Formula & Space group & System & experiment & Theory & Remark & Result \\
\hline
ordered AlAs0.5Sb0.5 & R3m & neutral As-site vacancy (V_As), 28 atoms per supercell & - & GGA-PBE & doubtful: the moment doesn't fit the electron count, so bands are partly filled on this k-mesh & calculated E_gap (HOMO-LUMO) 0.000 eV \\
K2TlBi3S6 & C2/m & - & - & r²SCAN & - & volume 27.3 Å³ per atom \\
NbWTe4 & Cm & - & - & PBE+D3(BJ) & - & lattice parameter along the a axis 13.46 Å; unit-cell parameter b 3.577 Å; lattice parameter c 6.177 Å; crystallographic density D_x 8.894 g cm⁻³; average distance from each atom to its closest neighbor 2.726 Å; β (conventional cell) 98.89 degrees \\
Na6S5O & P31m & - & - & PBE+D3(BJ) & doubtful: it includes the strain energy of another functional's geometry & formation energy from the elements -1.00 eV/atom \\
TiRe & Cmmm & - & - & GGA-PBEsol & doubtful: it includes the strain energy of another functional's geometry & formation energy from the elements -0.33 eV/atom \\
wurtzite lithium chloride & - & (11-20) slab, 7.9 Å thick film & - & vdW-DF-cx & - & specific surface energy 0.35 J m-2 \\
ReRu3 & P63/mmc & (0001) surface, 4.3 Å film & - & GGA-PBEsol & - & WF 5.06 eV \\
rutile (titanium(IV) oxide) & - & (100) slab, 13.9 Å thick film & TiO2 (rutile, P42/mnm): mean surface energy 2.2 J/m² (calorimetry) & MACE-MPA-0 (machine-learned potential) & - & specific surface energy 0.57 J m-2 \\
Ag (metallic silver) & - & Pt substitutional (Pt_Ag), 1 out of 27 & - & GGA-PBEsol & doubtful & energy of substitution -0.21 eV \\
ordered Zn0.5Cd0.5Ge0.5Si0.5O3 & R3 & - & - & GGA-PBEsol & - & calculated widest DOS gap near the Fermi level E_F 2.483 eV; calculated E_gap (HOMO-LUMO) 2.483 eV \\
ordered SnS1.4Se0.6 & - & 2D form & - & GGA-PBEsol & doubtful & electron affinity χ 5.25 eV \\
ZnSiO3 (zinc metasilicate) & R32 & neutral O-site vacancy (V_O) (2-fold site), 40 atoms per supercell & - & GGA-PBE & - & mean outward relaxation of the nearest neighbours around the defect 0.192 Å; maximum host-atom displacement Δr_max 0.396 Å \\
orthorhombic chromium monoboride & - & - & volume 8.55 Å³/atom (diffraction) & GGA-PBE & - & volume 8.3 Å³ per atom \\
FePdNi & Imm2 & (010) surface, 5.3 Å film & - & GGA-PBEsol & - & net magnetic moment μ 1.38 μB/atom \\
Mg4Ir10CoNiB4 & P4/m & - & - & DFT-LDA & - & calculated bandgap 0.00 eV \\
In2GaN3 & P3m1 & neutral In vacancy (site 1 of 4), 36-atom cell & - & GGA-PBEsol & - & mean outward relaxation of the nearest neighbours around the defect 0.125 Å; maximum host-atom displacement Δr_max 0.202 Å \\
ordered NbS1.5Se0.5 & P3m1 & neutral Se-site vacancy (V_Se) (site 2 of 2), 36 atoms per supercell & - & PBE+D3(BJ) & - & mean outward relaxation of the nearest neighbours around the defect 0.176 Å; maximum host-atom displacement Δr_max 0.529 Å \\
ordered In0.5Ga0.5S & Pmn21 & P substituting for S (P_S) (next to 2 Ga and 1 In), 1 out of 16 & - & GGA-PBEsol & - & lattice parameter along the a axis 3.778 Å; unit-cell parameter b 4.353 Å; lattice parameter c 10.21 Å; average bond length at the dopant site (3 nearest neighbors) 2.428 Å; lattice volume change on a per-atom basis -1.765 % \\
KSrNbPO6 & F-43m & neutral Sr-site vacancy (V_Sr), relative to the pure elements, supercell of 40 atoms & - & GGA-PBEsol & - & E_f 2.28 eV \\
Y2Sc2Si3 & P-6m2 & P substituting for Si (P_Si) (8-fold site), 1 out of 12 & - & GGA-PBEsol & - & D(E) averaged from about 0.4 eV below to about 0.4 eV above E_F 0.576 states/eV per atom \\
RuNiAl2 & P4/mmm & - & - & r²SCAN & - & D(E) averaged from about 0.2 eV below to about 0.2 eV above E_F 0.327 states/eV per atom; average electron speed at the Fermi level 5.557 10⁵ m/s \\
ordered Hf0.5Zr0.5 & P-6m2 & (11-20) slab, 6.3 Å thick film & - & GGA-PBE & doubtful: it includes the strain energy of another functional's geometry & specific surface energy 1.90 J m-2 \\
TiMo3CN & Imm2 & - & - & GGA-PBE & - & D(E) averaged from about 0.2 eV below to about 0.2 eV above E_F 0.480 states/eV per atom \\
YPaO4 & I41/amd & (110) slab, 5.7 Å thick film & - & GGA-PBEsol & - & electron affinity χ 1.71 eV \\
Cd3SSeTe & P3m1 & neutral S-site vacancy (V_S), 24 atoms per supercell & - & r²SCAN & - & calculated widest DOS gap near the Fermi level E_F 0.647 eV; calculated E_gap (HOMO-LUMO) 0.647 eV \\
3R-indium(II) selenide & - & 2D form, 2L & InSe (layered, R3m): electron affinity 4.45 eV (few layers) & PBEsol+D3(BJ) & - & electron affinity χ 4.47 eV \\
CsRbScTlCl6 & F-43m & - & - & DFT-LDA & - & hole effective mass (harmonic mean over directions) 0.585 m_0; max. Γ phonon freq. (computed cell) 314.6 cm⁻¹ \\
ordered Cd0.5Zn0.375Hg0.125Se & Cm & - & - & r²SCAN & doubtful: it includes the strain energy of another functional's geometry & formation energy from the elements -0.71 eV/atom \\
ordered Cd0.5Hg0.5Se0.5Te0.5 & P3m1 & (11-20) slab, 9.1 Å thick film & - & GGA-PBE & - & specific surface energy 0.11 J m-2 \\
Hf3SnO8 & I-42m & - & - & GGA-PBE & doubtful: the cell and its end members may not have kept one structure & mixing energy relative to HfO2 and SnO2 in the P42/nmc structure -12.28 meV/atom \\
Si6CGe5 & Cm & - & - & GGA-PBE & - & volume 19.7 Å³ per atom \\
ordered Mg0.5Zn0.5O & P-6m2 & (11-20) slab, 5.3 Å thick film & Mg0.5Zn0.5O (alloy, P63mc): band gap 4.5 eV (film) & HSE06@PBE & - & calculated minimum direct band gap 3.828 eV \\